| Compound | Symmetry | System | Method | Result | experimental value |
|---|---|---|---|---|---|
| CH$_{8}$N$_{4}$O$_{4}$Te | P$\bar{1}$ | - | r2SCAN+D3(BJ) | unit-cell parameter a 6.816 angstrom; unit-cell parameter b 7.034 angstrom; c lattice constant 7.834 angstrom; theoretical density 2.675 g/cm3; average nearest-neighbor distance ⟨d$_{NN}$⟩ 1.239 angstrom; smallest first-neighbour distance of nitrogen 1.010 angstrom | - |
| CH$_{3}$SiNO | Pnma | - | r2SCAN+D3(BJ) | unit-cell parameter a 7.825 angstrom; theoretical density 1.428 g/cm3; average nearest-neighbor distance ⟨d$_{NN}$⟩ 1.348 angstrom; smallest first-neighbour distance of nitrogen 1.194 angstrom; longest N–X distance (X = first-shell neighbor) 1.194 angstrom | a = 7.96, b = 6.52, c = 7.1 Å (single crystal, 138 K, single-crystal X-ray diffraction, on the paper's own axes) |
| Ag$_{2}$HfS$_{2}$Se | C2/m | ε_[010] = -1%, uniaxial | HSE06 | unit-cell parameter a 19.65 angstrom; unit-cell parameter b 3.810 angstrom; c lattice constant 7.399 angstrom; theoretical density 6.445 g/cm3; average nearest-neighbor distance ⟨d$_{NN}$⟩ 2.473 angstrom; smallest first-neighbour distance of selenium 2.567 angstrom | - |
| Co$_{4}$Al$_{3}$Si | P4/mmm | at p = 10 GPa | PBEsol | unit-cell parameter a 2.755 angstrom; c lattice constant 11.12 angstrom; theoretical density 6.781 g/cm3; average nearest-neighbor distance ⟨d$_{NN}$⟩ 2.371 angstrom | - |
| Ge3SeTe2 | Pmmn | -1% biaxial strain in the (100) plane | HSE06 | unit-cell parameter a 4.163 angstrom; unit-cell parameter b 12.29 angstrom; c lattice constant 5.952 angstrom; theoretical density 6.017 g/cm3; average nearest-neighbor distance ⟨d$_{NN}$⟩ 2.736 angstrom; smallest first-neighbour distance of germanium 2.522 angstrom | - |
| HfPd$_{7}$ | Fm$\bar{3}$m | - | r2SCAN | unit-cell parameter a 7.898 angstrom; theoretical density 12.45 g/cm3; average nearest-neighbor distance ⟨d$_{NN}$⟩ 2.792 angstrom; smallest first-neighbour distance of hafnium 2.792 angstrom; longest Hf–X distance (X = first-shell neighbor) 2.792 angstrom | - |
| Ag$_{3}$TeSe$_{4}$ | C2/m | ordering with C2/m symmetry, 42% of pairs unlike | r2SCAN | unit-cell parameter a 11.11 angstrom; unit-cell parameter b 7.967 angstrom; c lattice constant 4.063 angstrom; theoretical density 7.087 g/cm3; average nearest-neighbor distance ⟨d$_{NN}$⟩ 2.712 angstrom | - |
| Sb4S3 | R-3m | -1% biaxial strain in the (0001) plane | r2SCAN+D3(BJ) | unit-cell parameter a 3.976 angstrom; c lattice constant 80.21 angstrom; theoretical density 5.293 g/cm3; average nearest-neighbor distance ⟨d$_{NN}$⟩ 2.749 angstrom; smallest first-neighbour distance of sulfur 2.668 angstrom; longest S–X distance (X = first-shell neighbor) 2.903 angstrom | - |
| CS$_{2}$ | Cmce | - | HSE06+D3 | unit-cell parameter a 6.654 angstrom; unit-cell parameter b 5.616 angstrom; c lattice constant 9.478 angstrom; theoretical density 1.428 g/cm3; average nearest-neighbor distance ⟨d$_{NN}$⟩ 1.542 angstrom; smallest first-neighbour distance of carbon 1.542 angstrom | a = 6.344, b = 5.524, c = 8.997 Å (single crystal, 143 K, single-crystal X-ray diffraction, on the paper's own axes), density 1.554 g/cm³ |
| RbBiS$_{2}$ | R3m | - | PBEsol | unit-cell parameter a 4.101 angstrom; c lattice constant 23.17 angstrom; theoretical density 5.294 g/cm3; average nearest-neighbor distance ⟨d$_{NN}$⟩ 2.946 angstrom | - |
| Sc2InGa2N5 | R3m | at 1.5 GPa | r2SCAN | unit-cell parameter a 3.136 angstrom; c lattice constant 38.13 angstrom; theoretical density 6.353 g/cm3; average nearest-neighbor distance ⟨d$_{NN}$⟩ 2.195 angstrom | - |
| SbGa3N2As2 | Cm | at 3 GPa | r2SCAN | unit-cell parameter a 12.87 angstrom; unit-cell parameter b 4.002 angstrom; c lattice constant 6.108 angstrom; theoretical density 5.962 g/cm3; average nearest-neighbor distance ⟨d$_{NN}$⟩ 2.127 angstrom; mean Sb-site bond distance (CN = 2) 2.162 angstrom | - |
| Cs$_{2}$KInF$_{4}$ | Cm | - | r2SCAN | unit-cell parameter a 8.144 angstrom; unit-cell parameter b 8.567 angstrom; c lattice constant 5.711 angstrom; theoretical density 4.131 g/cm3; average nearest-neighbor distance ⟨d$_{NN}$⟩ 2.538 angstrom; lattice parameter β (conventional cell) 90.18 deg | - |
| Pb$_{3}$SnSeTe$_{2}$S | Pmm2 | (001) plane strained biaxially by -1.6% | HSE06 | unit-cell parameter a 4.330 angstrom; unit-cell parameter b 6.215 angstrom | - |
| TaGe | F$\bar{4}$3m | - | r2SCAN | unit-cell parameter a 5.815 angstrom; theoretical density 8.567 g/cm3; average nearest-neighbor distance ⟨d$_{NN}$⟩ 2.518 angstrom | - |
| Ti3Rh6SnGe2 | Immm | - | r2SCAN | unit-cell parameter a 4.011 angstrom; unit-cell parameter b 7.217 angstrom; c lattice constant 12.07 angstrom; theoretical density 9.742 g/cm3; average nearest-neighbor distance ⟨d$_{NN}$⟩ 2.634 angstrom | - |